DFT results

We ran HSE12 on the (100) surface of MgPt5Pd2 (I4/mmm) (5.8 Å film) and found that its work function Φ is 5.1 eV.
When a (001)-oriented surface of Ruddlesden–Popper dipotassium nickel tetrafluoride (19.4 Å slab) is calculated with PBEsol (remark: not the ground state), the theoretical bandgap energy is 0.5 eV.
When MoP2 (Cmc21) is calculated with r2SCAN, the lattice constant a is 3.162 Å, the length of lattice vector b is 11.20 Å, the unit-cell edge length c is 5.002 Å, the theoretical density is 5.923 g/cm^3, the average nearest-neighbor distance is 2.267 Å and the minimum interatomic distance is 2.160 Å. As measured, it has a = 3.145, b = 11.184, c = 4.984 Å (X-ray powder diffraction, on the paper's own axes).
When a (110)-oriented surface of Zn5PdPt4 (P4/mmm) (8.0 Å slab) is calculated with HISS (remark: doubtful), the D(E) averaged from about 0.2 eV below to about 0.2 eV above EF is 0.273 states/eV per atom.
When a (010)-oriented surface of BaI2O6 (C2/c) (7.9 Å slab) is calculated with r2SCAN+D3(BJ)-ATM, the surface energy γ is 0.4 J/m².
When Pt2La2Si3Ge (Amm2) is calculated with PET-MAD-S 1.6 (machine-learned potential), the bulk modulus K is 95 GPa.
We ran MACE-MPA-0 (machine-learned potential) on neutral ruthenium on the titanium site (Ru_Ti) in RuMnTiSi (F-43m) (32-atom simulation cell, with respect to the elemental phases) and found that its formation enthalpy is 2.6 eV.
When substitutional carbon on the nitrogen site (C_N) in Hf6NO (R-3) (substituted fraction x = 1/4) is calculated with PBEsol, the D(E) averaged from about 0.4 eV below to about 0.4 eV above EF is 0.586 states/eV per atom.
We ran MACE-MPA-0 (machine-learned potential) on SrLa2P (R3m) and found that its min. optical phonon freq. at Γ (imag. as negative) is 27.62 cm-1.
When a neutral Zn vacancy (next to 3 S and 1 Te) in Zn3S2Te (Imm2) (30-atom cell, from the pure elements) is calculated with r2SCAN+D3(BJ), the formation enthalpy is 3.3 eV.
We ran PBEsol on a (100)-oriented surface of Y3GeTe2 (Immm) (6.3 Å slab) and found that its surface energy γ is 1.2 J/m².
We ran HSE06 on ZnNi6Ta (P-6m2) (remark: doubtful: the average over energy may be far from the value at the Fermi level itself, and can even change the other way) and found that its D(E) averaged from about 0.4 eV below to about 0.4 eV above EF is 0.336 states/eV per atom.